Computed values

Q: What does PET-OMat-S (machine-learned potential) give for Rb5AgSe3 in P-62m?
A: The elastic tensor component C$_{11}$ is 21.01 GPa, the elastic tensor component C$_{12}$ is 18.23 GPa, the elastic tensor component C$_{13}$ is 0.50 GPa, the elastic tensor component C$_{33}$ is 18.43 GPa and the elastic tensor component C$_{44}$ is -1.70 GPa.

In the lab, Cu2O (Pn-3m) shows a C11 of 121 GPa, a C12 of 105 GPa and a C44 of 13.6 GPa (cuprite, 293 K).
Task: estimate the WC result for cuprite Cu$_{2}$O.
Answer: elastic tensor component C$_{11}$ 126.0 GPa, elastic tensor component C$_{12}$ 123.0 GPa and elastic tensor component C$_{44}$ -8.14 GPa

Task: estimate the MACE-MPA-0 (machine-learned potential) result for Ru$_{2}$PdIrSi$_{2}$ in P-6m2.
Answer: elastic tensor component C$_{11}$ 350.2 GPa, elastic tensor component C$_{12}$ 401.3 GPa, elastic tensor component C$_{13}$ 210.7 GPa, elastic tensor component C$_{33}$ 417.6 GPa and elastic tensor component C$_{44}$ 75.69 GPa

Task: estimate the MACE-MPA-0 (machine-learned potential) result for ScNO$_{4}$ in I4$_{1}$/amd.
Answer: elastic tensor component C$_{11}$ 94.08 GPa, elastic tensor component C$_{12}$ 54.13 GPa, elastic tensor component C$_{13}$ 97.02 GPa, elastic tensor component C$_{33}$ 410.5 GPa and elastic tensor component C$_{44}$ -9.23 GPa

Q: What does DFT (LDA) give for ZrS$_{2}$ in Fm-3m?
A: The elastic tensor component C$_{11}$ is 234.2 GPa, the elastic tensor component C$_{12}$ is 74.59 GPa and the elastic tensor component C$_{44}$ is -8.29 GPa.

Q: What does PET-OMat-S (machine-learned potential) give for BaHfS$_{3}$ in P6$_{3}$/mmc?
A: The elastic tensor component C$_{11}$ is 74.50 GPa, the elastic tensor component C$_{12}$ is 28.46 GPa, the elastic tensor component C$_{13}$ is 12.08 GPa, the elastic tensor component C$_{33}$ is 96.51 GPa and the elastic tensor component C$_{44}$ is -10.46 GPa.

Task: estimate the MACE-MPA-0 (machine-learned potential) result for TiCu in R-3m.
Answer: elastic tensor component C$_{11}$ 160.0 GPa, elastic tensor component C$_{12}$ 103.3 GPa, elastic tensor component C$_{13}$ 95.83 GPa, elastic tensor component C$_{33}$ 184.8 GPa and elastic tensor component C$_{44}$ 41.31 GPa

Task: estimate the PET-OMat-S (machine-learned potential) result for LiMgAs in P4/nmm (constrained to the LiMgSb lattice).
Answer: elastic tensor component C$_{11}$ 51.37 GPa, elastic tensor component C$_{12}$ -7.37 GPa, elastic tensor component C$_{13}$ 5.40 GPa, elastic tensor component C$_{33}$ 39.16 GPa and elastic tensor component C$_{44}$ -9.63 GPa

Task: estimate the PET-MAD-S 1.6 (machine-learned potential) result for K$_{2}$WCl$_{6}$ in Fm-3m.
Answer: elastic tensor component C$_{11}$ 12.01 GPa, elastic tensor component C$_{12}$ 18.73 GPa and elastic tensor component C$_{44}$ -1.37 GPa

Task: estimate the PET-OMat-S (machine-learned potential) result for Ag$_{2}$FeO$_{2}$ in R-3m (remark: doubtful: it relaxed to a cell whose proportions differ from the given one's by over 8%).
Answer: elastic tensor component C$_{11}$ 201.9 GPa, elastic tensor component C$_{12}$ 46.27 GPa, elastic tensor component C$_{13}$ 38.20 GPa, elastic tensor component C$_{33}$ 166.1 GPa and elastic tensor component C$_{44}$ -5.35 GPa

Q: What does EAM (force field) give for MoFeCo3Cu3 in P-4m2?
A: The elastic tensor component C$_{11}$ is 124.0 GPa, the elastic tensor component C$_{12}$ is 145.6 GPa, the elastic tensor component C$_{13}$ is 120.7 GPa, the elastic tensor component C$_{33}$ is 137.6 GPa and the elastic tensor component C$_{44}$ is 80.71 GPa.

Experimentally, ZrN (Fm-3m) has a C11 of 471 GPa (295 K, neutron scattering) and a Poisson's ratio of 0.22 (sound velocity).
Q: What does DFT (PBE) give for cubic ZrN (remark: doubtful)?
A: The elastic tensor component C$_{11}$ is 529.0 GPa, the polycrystalline Poisson's ratio ν (Hill average) is 0.254 and the polycrystalline longitudinal elastic wave velocity v$_{l}$ is 7.878 km/s.